Calculated properties

Q: What does DFT-PBEsol give for the (10-10) surface of MnSe (P63/mmc) (13.1 Å film) (remark: not the ground state)?
A: The surface energy per unit area is 0.62 J/m^2.

Task: estimate the DFT-PBE result for InAuCuSb (P3m1).
Answer: volume per atom 21.4 Å³ per atom

Experiment gives ZrS2 (1T, P-3m1) a band gap of 1.7 eV.
Q: What does HSE06@PBE give for ZrS₂ (P2₁/c)?
A: The computed energy gap is 1.55 eV.

Task: estimate the DFT-PBEsol result for the (101̄0) surface of PdCrSb₂ (P3̄m1) (film thickness 3.5 Å).
Answer: average nearest-neighbor distance 2.646 Å, height difference between the highest and lowest nuclei in the film 2.023 Å and min. internuclear distance 2.626 Å